First-principles data

compound & symmetry & system & functional & remark & result & measured \\
\hline
trigonal Ta2TiGe3C6 & P3m1, No. 156 & - & DFT (LDA) & doubtful: it includes the strain energy of another functional's geometry & E_f 0.30 eV per atom & - \\
CrMn2I6 & C2/m & - & rev-vdW-DF2 & - & net magnetic moment μ 1.55 μ_B/atom & - \\
tetragonal YAu2SnAl intermetallic & P4/nmm, No. 129 & - & DFT (LDA) & doubtful & N(E) within ~0.2 eV of EF 0.300 states/eV per atom & - \\
rhombohedral Na3InCl6 (sodium indium chloride) & R-3, No. 148 & - & TASK & - & theoretical minimum vertical band gap 5.556 eV & - \\
orthorhombic CoPt2Ni3 intermetallic & Pmmm, No. 47 & at 4 GPa & DFT (r2SCAN) & - & atomic volume 12.2 Å³/atom & - \\
tetragonal MnZn intermetallic & P4/mmm, No. 123 & - & DFT (r2SCAN) & - & N(E) within ~0.2 eV of EF 0.462 states/eV per atom; average electron speed at the Fermi level 6.492 10⁵ m/s; spin polarisation of the electronic states near the Fermi level -29.36 %; G_Hill 46.54 GPa; aggregate Young's modulus Y (VRH) 120.1 GPa; stiffness matrix element C11 172.9 GPa & - \\
orthorhombic GaAlB2As4 & Amm2, No. 38 & - & TPSSh & - & theoretical electronic band gap 1.22 eV & - \\
PbHSeBr & P63mc & - & DFT (r2SCAN) & - & E_f -0.58 eV per atom & - \\
tetragonal Au7Al intermetallic & I4/mmm, No. 139 & - & hybrid DFT (HSE06) & - & N(E) within ~0.2 eV of EF 0.211 states/eV per atom & - \\
Nb7Co & Pm-3 & - & mBEEF & - & N(E) within ~0.2 eV of EF 1.100 states/eV per atom & - \\
CaIrO3-type aluminum oxide & - & at 4.5 GPa & DFT (r2SCAN) & - & atomic volume 8.0 Å³/atom & Al2O3 (R-3c) at ambient pressure: volume = 8.47 Å³/atom (diffraction) \\
cubic Y3ScS4 (yttrium scandium sulfide) & Pm-3m, No. 221 & - & SevenNet-l3i5 (machine-learned potential) & - & bulk modulus 96 GPa & - \\
tetragonal PbGe3 (lead germanide) & P-4m2, No. 115 & - & DFT (LDA) & - & E_f 0.17 eV per atom & - \\
hexagonal TaCu3 intermetallic & P63/mmc, No. 194 & - & hybrid DFT (HSE06) & - & atomic volume 13.5 Å³/atom & - \\
orthorhombic Na2MnS2 (sodium manganese sulfide) & Ibam, No. 72 & - & DFT-PBEsol & not the ground state & E_f -0.85 eV per atom & - \\
monoclinic Sr2SnS3 (strontium tin sulfide) & C2/m, No. 12 & - & DFT (r2SCAN) & - & CBM effective mass 0.44 m_0 & - \\
Hf2ZrSnS8 & P1 & - & r²SCAN+D3(BJ) & - & D_calc 5.023 g/cm³; average nearest-neighbor distance 2.544 Å; length of lattice vector a 8.643 Å; b 8.644 Å; unit-cell edge length c 9.390 Å & - \\
tetragonal Nb2Co3Al intermetallic & P4/mmm, No. 123 & +4.5% biaxial (110) strain at constant perpendicular cell length & DFT (LDA) & - & N(E) within ~0.2 eV of EF 0.998 states/eV per atom & - \\
monoclinic IrSnTe4 (iridium tin telluride) & C2, No. 5 & - & DFT-PBEsol & - & E_f -0.22 eV per atom & - \\
hexagonal AlAuB4 (aluminum gold boride) & P6/mmm, No. 191 & keeping the MgAuB4 lattice & WC & - & theoretical electronic band gap 0.00 eV & - \\
monoclinic Zr6MoWN12 (zirconium molybdenum tungsten nitride) & Cm, No. 8 & +1.5% uniaxial deformation along [010], cell otherwise fixed & hybrid DFT (HSE06) & - & theoretical minimum vertical band gap 2.804 eV & - \\
orthorhombic TaPt2Pd intermetallic & Pmmn, No. 59 & +1.6% equibiaxial strain in (001) & DFT (r2SCAN) & - & length of lattice vector a 4.650 Å; b 5.649 Å; unit-cell edge length c 4.804 Å; D_calc 17.83 g/cm³; average nearest-neighbor distance 2.751 Å; minimum distance from Ta to its nearest neighbors 2.747 Å & - \\
orthorhombic Ta3Ru4Cu intermetallic & Pmmm, No. 47 & - & DFT (r2SCAN) & - & atomic volume 15.1 Å³/atom & - \\
hexagonal Cu10AlIn intermetallic & P-62m, No. 189 & -2% equibiaxial strain in (0001) & PET-OMat-S (machine-learned potential) & - & atomic volume 12.5 Å³/atom & - \\
CaIn2PbCl6 & R3 & - & r²SCAN0 & - & theoretical electronic band gap 5.34 eV & - \\
BNH2 & P43212 & at 0.5 GPa & r²SCAN+D3(BJ) & - & theoretical minimum vertical band gap 5.742 eV & - \\
rhombohedral Ga3Al5As3Sb5 & R3m, No. 160 & - & DFT (r2SCAN) & - & bulk modulus 60 GPa & - \\
rhombohedral graphite (carbon) & - & -1.5% [11-20] uniaxial strain & GFN1-xTB (tight binding) & - & atomic volume 8.5 Å³/atom & unstrained C (R-3m): volume = 8.74 Å³/atom (diffraction) \\
orthorhombic MnAlSi (manganese aluminum silicide) & Pnma, No. 62 & - & DFT (r2SCAN) & - & E_f -0.27 eV per atom & - \\
Ta2W3Ti2 & R-3m & - & EAM (force field) & - & bulk modulus 203 GPa & - \\
Ir2Ni2Ge3Si & Pm & - & DFT-PBEsol & - & N(E) within ~0.2 eV of EF 0.270 states/eV per atom & - \\
GeSnSTe & P4/mmm & at 4 GPa & MACE-MPA-0 (machine-learned potential) & - & atomic volume 24.8 Å³/atom & - \\